Ni31Si12 [P321] / rVV10 / cell volume per atom 11.2 Å^3/atom; vs lab value: volume 11.01 Å³/atom (diffraction)